DFT results

cubic perovskite CsSnCl3 by DFT (PBEsol) → average volume per atom 33.2 Å³/atom; vs measured: volume 33.35 Å³/atom (diffraction)
monoclinic Ag4CuNiSn2 [Pm], biaxial ε_∥ = -1.2%, (010) plane by DFT (PBEsol) → average volume per atom 16.3 Å³/atom